| Formula | Symmetry | Case | Functional | Remark | Result | observed |
|---|---|---|---|---|---|---|
| Rb2GeF2Cl4 | C2/m, monoclinic | - | DFT-HSE06 | - | a-axis lattice constant 11.79 Å; unit-cell parameter b 7.092 Å; lattice constant c 7.077 Å; theoretical density 2.917 g/cm^3; average nearest-neighbor distance ⟨dNN⟩ 2.285 Å; β (conventional cell) 125.5 deg | - |
| NiWO4 | P2/c | +1.5% biaxial strain in the (100) plane | DFT-HSE06 | not the ground state | a-axis lattice constant 4.550 Å; unit-cell parameter b 5.757 Å; lattice constant c 4.976 Å; theoretical density 7.811 g/cm^3; average nearest-neighbor distance ⟨dNN⟩ 1.873 Å; smallest first-neighbour distance of tungsten 1.790 Å | NiWO4 (monoclinic wolframite, P2/c): a = 4.599, c = 4.907 Å (diffraction, on the paper's own axes) |
| Mg4YSc3Ir2 | Amm2, orthorhombic | (010) biaxial strain, ε = -2.25% | DFT-r2SCAN | - | a-axis lattice constant 4.394 Å; unit-cell parameter b 4.613 Å; theoretical density 5.543 g/cm^3; average nearest-neighbor distance ⟨dNN⟩ 2.876 Å; smallest first-neighbour distance of scandium 2.691 Å; longest Sc–X distance (X = first-shell neighbor) 2.849 Å | - |
| HfZrNbTe6 | P3m1, trigonal | - | r2SCAN+rVV10 | - | a-axis lattice constant 3.882 Å; lattice constant c 20.31 Å; theoretical density 7.068 g/cm^3; average nearest-neighbor distance ⟨dNN⟩ 2.862 Å; smallest first-neighbour distance of zirconium 2.885 Å; longest Zr–X distance (X = first-shell neighbor) 2.887 Å | - |
| Ru3RhAl4 | Cmmm, orthorhombic | - | DFT-r2SCAN | - | a-axis lattice constant 5.966 Å; unit-cell parameter b 8.420 Å; lattice constant c 4.214 Å; theoretical density 8.065 g/cm^3; average nearest-neighbor distance ⟨dNN⟩ 2.576 Å | - |
| WRu5 | P-62m, hexagonal | - | DFT-r2SCAN | - | a-axis lattice constant 4.730 Å; lattice constant c 4.295 Å; theoretical density 13.75 g/cm^3; average nearest-neighbor distance ⟨dNN⟩ 2.660 Å | - |
| Sn2PbSTe2 | Cm, monoclinic | - | DFT-PBEsol | - | a-axis lattice constant 7.548 Å; unit-cell parameter b 4.357 Å; lattice constant c 10.63 Å; theoretical density 6.953 g/cm^3; average nearest-neighbor distance ⟨dNN⟩ 3.026 Å; average bond length from Pb to its 6 closest atoms 3.091 Å | - |
| Ag5Al3 | P4/mmm | - | DFT-r2SCAN | - | a-axis lattice constant 6.041 Å; lattice constant c 3.578 Å; theoretical density 7.888 g/cm^3; average nearest-neighbor distance ⟨dNN⟩ 2.764 Å | - |
| GdTlS2 | R-3m, rhombohedral | - | DFT-PBEsol | - | a-axis lattice constant 4.008 Å; lattice constant c 22.05 Å; theoretical density 6.915 g/cm^3; average nearest-neighbor distance ⟨dNN⟩ 2.859 Å; average bond length from Tl to its 6 closest atoms 3.183 Å | a = 4.052, c = 22.404 Å (polycrystal, X-ray diffraction) |
| wurtzite HgSe | P63mc | - | DFT-PBEsol | - | a-axis lattice constant 4.337 Å; lattice constant c 7.088 Å; theoretical density 8.042 g/cm^3; average nearest-neighbor distance ⟨dNN⟩ 2.654 Å | HgSe (F-43m): density 8.25 g/cm³ (300 K) |
| Pt5S3Se5Te2 | P3m1, trigonal | (0001) biaxial strain, ε = -1% | r2SCAN+D3(BJ) | - | a-axis lattice constant 3.694 Å; lattice constant c 26.78 Å; theoretical density 9.034 g/cm^3; average nearest-neighbor distance ⟨dNN⟩ 2.495 Å; smallest first-neighbour distance of platinum 2.433 Å; longest Pt–X distance (X = first-shell neighbor) 2.621 Å | - |
| SnPbGe3Si3 | Pm, monoclinic | (001) biaxial strain, ε = +1% | DFT-r2SCAN | - | a-axis lattice constant 5.932 Å; unit-cell parameter b 4.162 Å; lattice constant c 8.204 Å; theoretical density 5.149 g/cm^3; average nearest-neighbor distance ⟨dNN⟩ 2.481 Å; smallest first-neighbour distance of lead 2.680 Å | - |